Calculated properties

Q: What does PET-OMat-S (machine-learned potential) give for PdMn [Pm-3m, cubic] (pressure: 10 GPa) (remark: without LO-TO splitting)?
A: The highest phonon wavenumber at q = 0 (without LO–TO splitting) is 221 cm^-1.

Task: estimate the PET-MAD-S 1.6 (machine-learned potential) result for a sheet of SnS2 (+0.75% biaxial strain in its plane) (remark: without LO-TO splitting).
Answer: highest phonon wavenumber at q = 0 (without LO–TO splitting) 362 cm^-1

Q: What does SevenNet-0 (machine-learned potential) give for Ga4Al2N5As [P3m1] (remark: without LO-TO splitting)?
A: The highest phonon wavenumber at q = 0 (without LO–TO splitting) is 723 cm^-1.

Q: What does PET-OMat-S (machine-learned potential) give for CrB [Cmcm] (remark: without LO-TO splitting)?
A: The highest phonon wavenumber at q = 0 (without LO–TO splitting) is 823 cm^-1.

Task: estimate the PET-OMat-S (machine-learned potential) result for Ni2NCl [P3m1] (remark: without LO-TO splitting).
Answer: highest phonon wavenumber at q = 0 (without LO–TO splitting) 695 cm^-1

Q: What does MACE-MPA-0 (machine-learned potential) give for cubic perovskite cesium lead trifluoride ((001) biaxial strain, ε = -2%) (remark: without LO-TO splitting)?
A: The highest phonon wavenumber at q = 0 (without LO–TO splitting) is 197 cm^-1.

Q: What does PBE give for SrNaIn2 [Fm-3m, cubic] (uniaxially strained by -2.4% along [110]) (remark: without LO-TO splitting)?
A: The highest phonon wavenumber at q = 0 (without LO–TO splitting) is 149 cm^-1.

Task: estimate the SevenNet-0+D3(BJ) (machine-learned potential) result for β-indium monoselenide [P63/mmc, hexagonal] (remark: without LO-TO splitting).
Answer: highest phonon wavenumber at q = 0 (without LO–TO splitting) 236 cm^-1
Measurements on it find a highest zone-centre phonon of 227 cm⁻¹ (micro-Raman at room temperature).

Q: What does PBEsol give for BaCaMg4As4 [P2/m] (remark: without LO-TO splitting)?
A: The highest phonon wavenumber at q = 0 (without LO–TO splitting) is 304 cm^-1.

Task: estimate the PET-OMat-S (machine-learned potential) result for CrV4TaO12 [Cmmm] (remark: without LO-TO splitting).
Answer: highest phonon wavenumber at q = 0 (without LO–TO splitting) 829 cm^-1

Q: What does PET-OMat-S (machine-learned potential) give for Hf2GeSiSe2 [P-4m2, tetragonal] (remark: without LO-TO splitting)?
A: The highest phonon wavenumber at q = 0 (without LO–TO splitting) is 301 cm^-1.

Task: estimate the PBE result for CaPd2As2 [I4/mmm] (+3% biaxial strain in the (001) plane, other dimensions held) (remark: without LO-TO splitting).
Answer: highest phonon wavenumber at q = 0 (without LO–TO splitting) 192 cm^-1

Q: What does MACE-MPA-0 (machine-learned potential) give for Ni3Cu3Sn2 [Pmm2, orthorhombic] (remark: without LO-TO splitting)?
A: The highest phonon wavenumber at q = 0 (without LO–TO splitting) is 215 cm^-1.

Task: estimate the MACE-MPA-0 (machine-learned potential) result for Sc2InN3 [P4/mmm, tetragonal] (remark: without LO-TO splitting).
Answer: highest phonon wavenumber at q = 0 (without LO–TO splitting) 581 cm^-1

Q: What does WC give for titanium mononitride (remark: without LO-TO splitting)?
A: The highest phonon wavenumber at q = 0 (without LO–TO splitting) is 531 cm^-1.

Q: What does PBE give for CTa2 [P-3m1, trigonal] (lattice fixed to that of CV2) (remark: without LO-TO splitting)?
A: The highest phonon wavenumber at q = 0 (without LO–TO splitting) is 849 cm^-1.